Q: What does r²SCAN+rVV10 give for a neutral Ti vacancy (site 3 of 3) in Ti4Ni2P3 (space group Amm2) (36-atom cell)?
A: The density of states N(E) averaged over approximately EF ± 0.4 eV is 0.588 states/eV per atom.

Q: What does TASK give for intermetallic ScHfPd4Ga2 (space group P-6m2, No. 187)?
A: The density of states N(E) averaged over approximately EF ± 0.4 eV is 0.479 states/eV per atom.

Q: What does PBEsol give for Ag substituting for Cu (6-fold site) in ScCu5 (space group P6/mmm) (1 in 30)?
A: The density of states N(E) averaged over approximately EF ± 0.4 eV is 0.578 states/eV per atom.

Q: What does HSE06 give for Pb_In (site 1 of 3) in In3Ga3P2Sb4 (space group Cm, No. 8) (1 in 9)?
A: The density of states N(E) averaged over approximately EF ± 0.4 eV is 0.110 states/eV per atom.

Q: What does r2SCAN give for Ag substituting for In (next to 11 Au and 1 In) in Au8In3 (space group C2/m) (1 in 9)?
A: The density of states N(E) averaged over approximately EF ± 0.4 eV is 0.267 states/eV per atom.

Task: estimate the r²SCAN-L result for Zn substituting for Pt (5-fold site) in CaPt2GaSi (space group Cmme) (1 in 12) (remark: doubtful: the cells may differ in a second way, such as a distortion that only some of them made, so their differences needn't come from the stated change).
Answer: density of states N(E) averaged over approximately EF ± 0.4 eV 0.424 states/eV per atom

Q: What does r2SCAN give for intermetallic NaLi7 (space group Im-3m, No. 229)?
A: The density of states N(E) averaged over approximately EF ± 0.4 eV is 0.423 states/eV per atom and the alloy formation energy referenced to the Im-3m phases of sodium and lithium is 24.61 meV per atom.

Q: What does AM05 give for intermetallic FePdAl2 (space group P4/mmm, No. 123)?
A: The density of states N(E) averaged over approximately EF ± 0.4 eV is 0.435 states/eV per atom.

Q: What does HSE06 give for intermetallic Fe5Ga2Al (space group I4/mmm, No. 139)?
A: The density of states N(E) averaged over approximately EF ± 0.4 eV is 0.263 states/eV per atom, the spin polarization near EF is -13.99 % and the maximum site-projected spin moment is 2.842 μ_B.

Task: estimate the r2SCAN result for P_Sb (q = 0) (site 1 of 3) in In3Ga3PSb5 (space group Pmm2, No. 25) (24-atom cell).
Answer: density of states N(E) averaged over approximately EF ± 0.4 eV 0.052 states/eV per atom

Q: What does HISS give for magnesium copper antimonide (MgCuSb) (space group Cmc2_1, No. 36)?
A: The density of states N(E) averaged over approximately EF ± 0.4 eV is 0.061 states/eV per atom.

Q: What does r2SCAN give for B_i (q = 0) in magnesium yttrium telluride (MgY4Te5) (space group I4/m, No. 87) (30-atom cell)?
A: The density of states N(E) averaged over approximately EF ± 0.4 eV is 0.417 states/eV per atom.

When CoFe0.5Al0.5 (Pm-3m) is measured, the ordered moment is 2.68 μB (film, 10 nm, for Fe, 300 K, XMCD sum rules).
Q: What does PBEsol give for Co2FeAl (space group Fm-3m)?
A: The density of states N(E) averaged over approximately EF ± 0.4 eV is 0.480 states/eV per atom, the spin polarization near EF is -10.38 % and the maximum site-projected spin moment is 2.684 μ_B.

Task: estimate the vdW-DF3-opt1 result for Zr2Te (space group C2/m).
Answer: density of states N(E) averaged over approximately EF ± 0.4 eV 0.851 states/eV per atom

Q: What does optPBE-vdW give for CuPtSb (space group Cmce)?
A: The density of states N(E) averaged over approximately EF ± 0.4 eV is 0.378 states/eV per atom.

Task: estimate the HSE06 result for Al substituting for Pd in TaPd (space group P4/nmm) (1 in 16).
Answer: density of states N(E) averaged over approximately EF ± 0.4 eV 0.456 states/eV per atom